Calculated properties

At the WC level, Ca3ZnN2O (P4/mmm) shows a CBM effective mass of 1.03 m_e.
At the r2SCAN meta-GGA level, TiNbGaAl (Pmmm) (biaxially strained by +2% in the (100) plane) shows a N(E) within ~0.2 eV of EF of 0.508 states/eV per atom, an average electron speed at the Fermi level of 5.219 10⁵ m/s, a ΔE vs. the undeformed cell of 4.038 meV atom⁻¹ and a ⟨σ∥⟩ (tension positive) of 2.012 GPa.
At the PET-OMat-S (machine-learned potential) level, CaSnTe2 (P4/mmm) (biaxially strained by -3% in the (001) plane) shows a ΔE vs. the undeformed cell of 21.12 meV atom⁻¹ and a ⟨σ∥⟩ (tension positive) of -3.701 GPa.
At the PBEsol+DMFT level, FeIr3 (P4/mmm) (biaxially strained by +2.25% in the (001) plane) shows a theoretical band gap of 0.00 eV.
According to HSE06 hybrid DFT, CdAl4P4Te (R3m) has a formation energy from the elements of -0.61 eV atom⁻¹.
At the PET-OMAD-S (machine-learned potential) level, MgCdZn2Te3Se (Cm) shows a shear sound speed (polycrystalline) of 1.833 km s⁻¹ and a Debye characteristic temperature from elastic data of 198.8 K.
According to WC, TaPbP (P4/nmm) has a N(E) within ~0.2 eV of EF of 0.448 states/eV per atom.
At the DFT (PBEsol) level, YZnSbO (R-3m) shows a N(E) within ~0.2 eV of EF of 0.145 states/eV per atom.
According to BLYP, W2IrNiCu2Al2 (P-4m2) (on the lattice of Ti2IrNiCu2Al2) has a N(E) within ~0.2 eV of EF of 0.846 states/eV per atom.
According to WC, Li7TaO6 (R3) (-1.2% [0001] uniaxial strain) has an atomic volume of 9.3 Å³/atom.
According to r2SCAN+D3(BJ), Na3BrI2 (I4/mmm) has a one-third of the trace of the high-frequency dielectric tensor of 3.021, a long-wavelength refractive index n∞ averaged over polarisation directions of 1.738 and a double refraction (ne − no) of -0.007.
According to PET-OMat-S (machine-learned potential), Ba2Ag3P (Pmm2) (remark: without LO-TO splitting) has a highest phonon wavenumber at q = 0 (without LO–TO splitting) of 221 cm^-1.
At the SCAN+rVV10 level, CoB (Cmcm) (under +1.12% shear between [010] and [100]) shows a theoretical band gap of 0.00 eV. Experimentally, unstrained CoB (Pnma) has a band gap of 0 eV (a metal, no gap).
At the HSE06 hybrid DFT level, WHfTiO6 (P1) shows a formation energy from the elements of -2.58 eV atom⁻¹.
According to DFT (PBEsol), BaAl2Cd2 (I4/mmm) has a formation energy from the elements of -0.22 eV atom⁻¹.
According to PET-OMat-S (machine-learned potential), Ti2Ge (I4/mcm) has a maximum zone-centre phonon frequency ω_max of the modelled cell of 333.3 cm^-1.
According to HISS, MnCo4Ga3 (R-3m) (-1.2% biaxial strain in the (0001) plane) has a magnetization M of 1.41 μ_B/atom.
At the r2SCAN meta-GGA level, WMo2Cr (P4/mmm) shows a formation energy from the elements of 0.13 eV atom⁻¹.
At the PET-OMAD-S (machine-learned potential) level, HfReB2 (Amm2) shows a GH of 120.6 GPa, a Young's modulus (Voigt–Reuss–Hill average) of 309.2 GPa, a polycrystalline Poisson's ratio ν (Hill average) of 0.282, an aggregate compressional wave velocity VP of 5.218 km s⁻¹, a shear sound speed (polycrystalline) of 2.877 km s⁻¹ and a Debye characteristic temperature from elastic data of 429.1 K.
At the DFT-LDA level, InVO4 (I4_1/a) shows an atomic volume of 10.7 Å³/atom. In experiments on InVO4 (Cmcm), the volume is 13.53 Å³/atom (diffraction).
According to DFT (PBEsol), Ta2Nb7 (C2/m) (biaxially strained by -1% in the (100) plane) (remark: without LO-TO splitting) has a highest phonon wavenumber at q = 0 (without LO–TO splitting) of 206 cm^-1.
According to r2SCAN+D4+SOC, GaAl3P2Sb2 (P-4m2) (+2% uniaxial strain along [001]) has an atomic volume of 24.4 Å³/atom.
According to PBEsol+D3, wurtz-stannite Ag2CdSiS4 (biaxially strained by -0.8% in the (010) plane) has an atomic volume of 20.9 Å³/atom.
At the PET-OMAD-S+D3(BJ) (machine-learned potential) level, Ag2ZnSiS4 (Pc) shows an atomic volume of 19.6 Å³/atom.
According to DFT (PBEsol), Cs2SiAs2 (Ibam) has a formation energy from the elements of -0.49 eV atom⁻¹.
At the DFT (PBEsol) level, Ce4Mn4SiGe3 (I4mm) shows a theoretical density of 7.707 g/cm³, a mean nearest-neighbour distance of 2.533 angstrom, a cell parameter a of 5.872 angstrom, a c lattice constant of 12.82 angstrom, a Si–neighbour distance averaged over the 4 closest atoms of 2.361 angstrom and a Ge–neighbour distance averaged over the 4 closest atoms of 2.430 angstrom.
According to DFT (PBEsol), GeSi4 (R-3m) has an atomic volume of 20.5 Å³/atom.
According to HSE06 hybrid DFT, Ga5Al2SbAs6 (R3m) has a theoretical smallest direct gap of 0.562 eV.
At the DFT (PBEsol) level, Sr2In2O5 (I-42m) shows a B0 of 107 GPa.
At the DFT (PBEsol) level, Li2GeSe2Te (Imm2) (biaxially strained by +3% in the (001) plane) (remark: doubtful) shows a one-third of the trace of the high-frequency dielectric tensor of 7.090 and a long-wavelength refractive index n∞ averaged over polarisation directions of 2.663.
At the r2SCAN meta-GGA level, Ge4S2SeTe (Cm) (remark: doubtful: it relaxed to a cell whose proportions differ from the given one's by over 8%; without LO-TO splitting) shows a highest phonon wavenumber at q = 0 (without LO–TO splitting) of 274 cm^-1.
According to PET-MAD-S 1.6 (machine-learned potential), Hf2ZnCd (P4/mmm) (remark: doubtful: it relaxed to a cell whose proportions differ from the given one's by over 8%) has an atomic volume of 19.1 Å³/atom.